When RaAu (#63) is calculated with PBEsol, the volume is 34.2 Å³ per atom.
When CaH2 (Fm-3m) is calculated with r2SCAN, the volume is 13.2 Å³ per atom. Measurements on CaH2 (Pnma) find a volume of 11.98 Å³/atom (diffraction).
When SrCa(O2)2 (I41/amd) is calculated with HSE06, the volume is 13.1 Å³ per atom.
When Li2TiP2 (P-3m1) is calculated with r2SCAN, the volume is 15.5 Å³ per atom.